First-principles data

Task: estimate the SG4 result for tetragonal ordered Sn$_{0.5}$Ge$_{0.5}$O$_2$ (I$\bar{4}$m2, no. 119) (biaxial ε$_∥$ = -1.6%, (001) plane).
Answer: volume 12.0 Å³ per atom

In the lab, unstrained PtSi (Pnma) shows a volume of 14.79 Å³/atom (diffraction).
Task: estimate the HISS result for orthorhombic platinum monosilicide (Pnma, no. 62) (biaxial ε$_∥$ = +3%, (100) plane).
Answer: volume 15.3 Å³ per atom